Within r2SCAN, PbAgF₆ (space group P-1) is found to have a calculated band gap of 0.98 eV. Within DD-r2SCANH with spin-orbit coupling, lutetium tellurate (Lu₂TeO₆) (space group P2/c) is found to have a calculated band gap of 5.24 eV. Within r2SCAN+U, CaMn4Fe3O12 (space group Im-3) is found to have a calculated band gap of 0.00 eV. Within HSE06+D3, orthorhombic silicon disulfide is found to have a calculated band gap of 3.75 eV. TlVO2F2 (space group P21/m) was studied in HSE06, where its calculated band gap equals 2.69 eV. Within r2SCANh, TaNSe (space group P213) is found to have a calculated band gap of 2.08 eV. Within HSE06 with spin-orbit coupling, wurtz-kesterite SnZnLi₂S₄ is found to have a calculated band gap of 3.35 eV. Measurements on it find a band gap of 2.87 eV (powder, diffuse reflectance). Bi₂PbF₈ (space group C2/m) was studied in HSE06, where its calculated band gap equals 5.78 eV. Within PBE+U, ReMn₂MgO₆ (space group R3) is found to have a calculated band gap of 0.00 eV. Ga₂Ir₄TmB (space group P2/m) was studied in r2SCAN (remark: 4f levels left out), where its calculated band gap equals 0.00 eV. Within an optimally tuned hybrid with spin-orbit coupling, lithium indium sulfide (LiInS₂) (space group Cm) is found to have a calculated band gap of 3.51 eV. As measured, LiInS2 (Pna21) has a band gap of 3.59 eV (298 K). Within HSE06, sodium bismuth fluoride (NaBiF₄) (space group P4/mmm) is found to have a calculated band gap of 5.02 eV. silyl fluoride (SiH₃F) (space group P2₁/c) was studied in revPBE+D3, where its calculated band gap equals 5.78 eV. Mg₂PbI₆ (space group P-3m1) was studied in DD-RSH-CAM with spin-orbit coupling, where its calculated band gap equals 3.15 eV. Within HSE06, HgMgRb₂Br₆ (space group P4/m) is found to have a calculated band gap of 1.93 eV. BeRe₃Ta₃Si₂ (space group P-62m) was studied in r2SCAN, where its calculated band gap equals 0.00 eV. PtPdBr₄ (space group R-3) was studied in HSE06+D3, where its calculated band gap equals 1.95 eV. Cu₄CsSe₄ (space group P2₁/m) was studied in r2SCAN+rVV10, where its calculated band gap equals 0.00 eV. CuNdO₂ (space group R-3m) was studied in r2SCAN (remark: 4f levels left out), where its calculated band gap equals 2.67 eV. When it is measured, the optical gap is 3.14 eV (powder). Within HSE06, Zn₂NH₂F₃ (space group C2) is found to have a calculated band gap of 5.28 eV. Within HSE06, potassium aluminate (KAlO₂) (space group Ima2) is found to have a calculated band gap of 5.47 eV. MnNbAs (space group Pnma) was studied in r2SCAN, where its calculated band gap equals 0.00 eV. Within HSE06, BiBaLi (space group Pnma) is found to have a calculated band gap of 0.94 eV. Within HSE06, monoclinic barium orthotitanate is found to have a calculated band gap of 5.76 eV. LaKTeS (space group R-3m) was studied in HSE06, where its calculated band gap equals 1.92 eV. Within HSE06, B2P3 (space group Pm) is found to have a calculated band gap of 1.35 eV. SnGe₂P₄ (space group I-4) was studied in r2SCAN, where its calculated band gap equals 0.49 eV. Within HSE06, Ag₄K₂Se₃ (space group C2/m) is found to have a calculated band gap of 0.75 eV. Within r2SCANh, MgGeP2 (space group I-42d) is found to have a calculated band gap of 2.19 eV. As measured, MgGeP2 (sphalerite, F-43m) has a band gap of 2.0 eV. MgLi₂SiSe₄ (space group Pmn2₁) was studied in DD-r2SCANH with spin-orbit coupling, where its calculated band gap equals 4.31 eV. SrBaS₄ (space group P4/nbm) was studied in HSE06, where its calculated band gap equals 2.39 eV. Within HSE06, CaHg(SeO3)2 (space group P21/c) is found to have a calculated band gap of 4.62 eV.